First-principles data

- B3Ge (Imma): r2SCAN net moment 0.0 μB/atom
- FOY (P21/m), temperature: 300: Boltzmann equation in PET-MAD, on a structure that the potential relaxed and DFT didn't mean lattice thermal conductivity at 300 K by the Boltzmann equation in a learned potential 10.82 W/(m K), lattice thermal conductivity in its best direction at 300 K by the Boltzmann equation in a learned potential 13.41 W/(m K), lattice thermal conductivity in its worst direction at 300 K by the Boltzmann equation in a learned potential 7.70 W/(m K), ratio of the best direction's lattice thermal conductivity to the worst's at 300 K by the Boltzmann equation in a learned potential 1.74, mean lattice thermal conductivity with one isotope of each element at 300 K by the Boltzmann equation in a learned potential 10.82 W/(m K), mean width of the phonons, as a share of their frequency, at 300 K by the Boltzmann equation in a learned potential 2.10 %
- Sr3CaAl2Ir2SbAsO6 (P4mm): Eliashberg theory (on r²SCAN's linear response, with PBEsol's spin-orbit correction) Sommerfeld coefficient γ in r2SCAN, with any correction for spin-orbit coupling 19.47 mJ/(mol K²), superconducting temperature by anisotropic Eliashberg theory in r2SCAN, with any correction for spin-orbit coupling 7.1 K, electron-phonon coupling λ 1.29, superconducting temperature by isotropic Eliashberg theory 7.0 K, spread of the superconducting gap over the Fermi surface in r2SCAN, with any correction for spin-orbit coupling 39 %, London penetration depth without defects in r2SCAN, with any correction for spin-orbit coupling 146 nm
- Sc(OCN)(OH)2 (Cc): HSE06 volume 13 Å³/atom
- AgBa2P (Fm-3m), (331) surface plane: r²SCAN+rVV10 surface energy 0.6 J/m2
- Li6Cd5SnSb4 (I-4), (210) surface: r2SCAN surface energy 0.5 J/m2
- F9O6Y7 (P2/c): r2SCAN volume 13 Å³/atom
- Hf2Pt3TiZn3 (Cmcm), (041) surface plane: r2SCAN surface energy 1.8 J/m2
- LiMoNbO6 (Pbcn): r²SCANh calculated band gap 4.0 eV
- O3Te (R-3c): r2SCAN volume 12 Å³/atom; vs measured: volume = 11.27 Å³/atom (diffraction)
- Cd5I4P2 (C222), (041) surface plane: r²SCAN+rVV10 surface energy 0.4 J/m2
- Hf2N3O2Ta (Cmcm): HSE06 calculated band gap 3.0 eV
- orthorhombic PtSi (Pnma): r2SCAN density 12.29 g/cm³, energy above competing phases -33 meV/atom, cohesive energy 5.85 eV/atom, states at Fermi level 0.22 per eV per atom; vs measured: density = 12.4 g/cm³ (MnP type)
- YSc2N3 (P-3m1): HSE06 calculated least direct gap 1.76 eV, density 4.94 g/cm³, energy above competing phases 54 meV/atom
- Mn2P12W (C2/c): HSE06 calculated band gap 0.5 eV
- PtScZn (Cmcm): r2SCAN resistivity at 300 K of a square wire 8 nm wide in r2SCAN 18.1 μΩ cm
- HfMoNb4 (Pmma), (100) surface plane: r2SCAN work function 4.6 eV
- AsP3Sn2Zn2 (C2), (20-1) surface plane: r2SCAN surface energy 0.8 J/m2
- scrutinyite (O2Pb): r2SCAN electron-phonon coupling λ with 0.1 electrons per atom in r2SCAN 0.42, logarithmic mean energy of the phonons that couple with 0.1 electrons per atom in r2SCAN 32.8 meV, superconducting temperature by anisotropic theory with 0.1 electrons per atom in r2SCAN 1.8 K, superconducting temperature with 0.1 electrons per atom in r2SCAN 1.7 K
- ZrRhCuSn (F-43m): r²SCAN+rVV10 shear modulus 30 GPa, Young's modulus 86 GPa
- BeLiSb (F-43m): r²SCAN+rVV10 volume 17 Å³/atom; vs measured: BeLiSb (P63mc): volume = 16.78 Å³/atom (diffraction)
- P3Re (Pnma): r2SCAN net moment 0.0 μB/atom
- Ru4Pd2Ag7Zn2Ge2Si (P4/mmm): PBEsol resistivity at 300 K of a square wire 8 nm wide 15.5 μΩ cm
- Be4Cu (I4/m): r2SCAN phonon-limited resistivity at 300 K along the best direction in r2SCAN 6.88 μΩ cm, ratio of the highest to the lowest resistivity by direction in r2SCAN 1.12, phonon-limited resistivity at 77 K by Ziman's formula in r2SCAN 0.51 μΩ cm, rise of the phonon-limited resistivity with temperature at 300 K in r2SCAN 0.479 % per K, Drude lifetime of the electrons at 300 K in r2SCAN 11.9 fs, plasma energy in r2SCAN 7.45 eV
- MgB12 (Fm-3m): r2SCAN volume 8 Å³/atom
- EuInZn (Pnma): r2SCAN volume 25 Å³/atom
- BLaPt2 (P6222): Meep, on r²SCAN contrast of the mask's dense lines 94.2 %, mask's difference in best focus between two pitches 7.5 nm
- BeGeN2 (Pna21): r2SCAN density 4.96 g/cm³, energy above competing phases -161 meV/atom, cohesive energy 5.08 eV/atom
- BaPt3Zn2 (Cmcm): optB86b-vdW calculated band gap 0.0 eV
- cubic Laves phase Be2Cu, (210) surface plane: r2SCAN surface energy 2.6 J/m2
- NbTeSe4 (P21/c), wavelength: 633, thickness: 10: r²SCAN, from the optical spectrum plasma energy of the free electrons 4.00 eV
- Co6GaP2 (P-62m): r2SCAN largest atomic moment 1.48 μB, magnetisation 0.69 T, size of the spin polarisation at Fermi level 40 %, lead of parallel spins over the best other order 21 meV per magnetic atom